Simulation summary

Crystal; Space group; System; experiment; Method; Remark; Result
Ta2CrC3; Immm; -; -; DFT-PBEsol; -; "DOS near EF (about ±0.2 eV) 0.383 states/eV per atom; spin polarisation near the Fermi level 19.42 %; maximum spin magnetic moment on a single atom 1.783 μB"
SbI₂; -; ultrathin sheet; -; DFT-PBEsol; -; E_f -0.11 eV/atom
monoclinic ordered W₀.₂₅Mo₀.₇₅O₃; Pm, monoclinic; under biaxial strain of -2.4% in the (001) plane; -; rVV10; -; average volume per atom 12.8 Å³ per atom
trigonal HfVS₄; P-3m1, trigonal; under biaxial strain of +2% in the (0001) plane; -; r²SCAN+rVV10; -; calculated bandgap energy 0.00 eV
orthorhombic Sr₂ZrSnO₆; Pmm2, orthorhombic; -; -; rigid-ion Morse (force field); doubtful; lowest zone-centre optic mode frequency (negative when imaginary) 81.06 cm⁻¹
AlNbO4; P-4m2; -; -; MACE-MPA-0 (machine-learned potential); -; average volume per atom 10.2 Å³ per atom
trigonal CsAu₃S₂; P-3m1, trigonal; -; -; DFT-PBEsol; -; ΘD (elastic) 92.81 K
MnFe2Pt3Ni6; Pmm2; +3.6% biaxial strain in the (100) plane; -; AM05; -; magnetic moment 1.18 μ_B/atom
tetragonal Li₂Be₂CSe; P4mm, tetragonal; -; -; PBE+D3(BJ); -; "C13 27.35 GPa; C33 165.0 GPa; C44 38.83 GPa; Poisson's ratio (Voigt–Reuss–Hill average) 0.233"
trigonal Zr₃WMo₂N₆; P3m1, trigonal; at a pressure of 5 GPa; -; DFT-PBE; -; average volume per atom 11.1 Å³ per atom
monoclinic BeHgZn₂Te₄; Pm, monoclinic; -; -; DFT-PBEsol; -; "lattice parameter along the a axis 7.047 Å; cell parameter along the b axis 4.267 Å; lattice parameter c 7.423 Å; mass per unit volume 6.329 g/cm³; average nearest-neighbor distance ⟨dNN⟩ 2.560 Å; lattice angle β of the conventional cell 90.01 °"
orthorhombic AgNiHfO₄; Imma, orthorhombic; -; -; DFT-r2SCAN; -; maximum spin magnetic moment on a single atom 1.340 μB
rhombohedral ordered GaSe₀.₅S₀.₅; R3m, rhombohedral; -; GaSe0.5S0.5 (alloy, layered hexagonal, P63/mmc): highest zone-centre phonon = 340 cm⁻¹ (Raman spectroscopy); SevenNet-0+D3(BJ) (machine-learned potential); without LO-TO splitting; maximum zone-center phonon frequency (no LO-TO splitting) 306 cm⁻¹
hexagonal cadmium monosulfide; P-6m2, hexagonal; -; CdS (F-43m): volume = 24.81 Å³/atom (diffraction); r²SCAN+D3(BJ); -; average volume per atom 20.6 Å³ per atom
perovskite barium metastannate; -; under biaxial strain of +2.4% in the (110) plane; unstrained BaSnO3 (Pm-3m): density = 7.24 g/cm³; DFT-PBE; -; "mass per unit volume 6.708 g/cm³; average nearest-neighbor distance ⟨dNN⟩ 2.269 Å; distance from tin to the closest atom in its first coordination shell 2.099 Å; largest Sn–ligand distance in the first coordination shell 2.137 Å; strain along the (110) plane normal -1.329 %"
rhombohedral CuScAsCl; R3m, rhombohedral; -; -; PBE+D3(BJ); -; "mass per unit volume 4.119 g/cm³; average nearest-neighbor distance ⟨dNN⟩ 2.454 Å; lattice parameter along the a axis 3.827 Å; lattice parameter c 20.87 Å; mean distance between the scandium site and the 6 closest atoms 2.671 Å"
tetragonal WNi; P4/mmm, tetragonal; under biaxial strain of -0.8% in the (001) plane; -; DFT-PBEsol; -; average volume per atom 12.9 Å³ per atom
orthorhombic MnFeCoNi; Pmm2, orthorhombic; under biaxial strain of +0.8% in the (001) plane; -; DFT-PBEsol; -; "largest Co–ligand distance in the first coordination shell 2.471 Å; strain along the (001) plane normal -0.425 %"
trigonal ZrSnS₂Se₂; P3m1, trigonal; -; -; rev-vdW-DF2; -; "lattice parameter along the a axis 3.741 Å; lattice parameter c 24.00 Å; mass per unit volume 4.934 g/cm³; average nearest-neighbor distance ⟨dNN⟩ 2.637 Å"
trigonal ordered WS₀.₇₅Se₁.₂₅; P3m1, trigonal; under biaxial strain of +1% in the (0001) plane; -; PBE+D3(BJ); -; "lattice parameter along the a axis 3.264 Å; lattice parameter c 24.98 Å; mass per unit volume 8.839 g/cm³; average nearest-neighbor distance ⟨dNN⟩ 2.480 Å; distance from selenium to the closest atom in its first coordination shell 2.532 Å; largest Se–ligand distance in the first coordination shell 2.541 Å"
cubic Pb₂TiSnO₆; Fm-3m, cubic; -; -; HSEsol; -; calculated minimum direct band gap 4.096 eV
c-boron monophosphide; -; -; band gap = 2.0 eV (298 K); DFT-HSE06; -; calculated bandgap energy 2.15 eV
BiFeS3; R3m; at 8 GPa; -; DFT-r2SCAN; -; "DOS near EF (about ±0.2 eV) 0.438 states/eV per atom; spin polarisation near the Fermi level -40.51 %; maximum spin magnetic moment on a single atom 2.280 μB"
orthorhombic Sn₂Zn₃O₅; Imm2, orthorhombic; -; -; DFT-PBE; -; "mass per unit volume 5.672 g/cm³; average nearest-neighbor distance ⟨dNN⟩ 2.023 Å; lattice parameter along the a axis 3.381 Å; cell parameter along the b axis 17.79 Å; lattice parameter c 5.000 Å; mean distance between the tin site and the 4 closest atoms 2.398 Å"
tetragonal RuIrNi; I4mm, tetragonal; -; -; PET-OMat-S (machine-learned potential); without LO-TO splitting; maximum zone-center phonon frequency (no LO-TO splitting) 251 cm⁻¹
rhombohedral KSbN₂O₈; R-3, rhombohedral; -; -; PET-OMat-S (machine-learned potential); -; average volume per atom 12.3 Å³ per atom
tetragonal ordered Al₀.₅In₀.₅N; P4/mmm, tetragonal; -; -; DFT-PBE; -; CBM effective mass 0.17 m_e
Pb2ScTaO6; P4/mmm; -; -; SCAN; doubtful: it includes the strain energy of another functional's geometry; E_f -2.58 eV/atom
monoclinic Na₂CuF₄; P2₁/c, monoclinic; +3% [010] uniaxial strain; -; SCAN; -; maximum spin magnetic moment on a single atom 0.777 μB
rhombohedral ScBi₂FeO₆; R3, rhombohedral; (0001) biaxial strain, ε∥ = +3%, ε⊥ = 0; -; DFT-PBEsol; doubtful; CBM effective mass 3.50 m_e
CaNi5; P6/mmm; -; -; r²SCAN+rVV10; doubtful: it includes the strain energy of another functional's geometry; E_f -0.07 eV/atom
rhombohedral MnCoS₂; R-3m, rhombohedral; +2% [0001] uniaxial strain; -; DFT-PBEsol; -; "DOS near EF (about ±0.2 eV) 0.725 states/eV per atom; Fermi velocity averaged over the Fermi surface 3.059 10⁵ m/s; spin polarisation near the Fermi level -48.76 %; maximum spin magnetic moment on a single atom 3.784 μB; strain energy Es 1.659 meV per atom; uniaxial normal stress (compression negative) 2.064 GPa"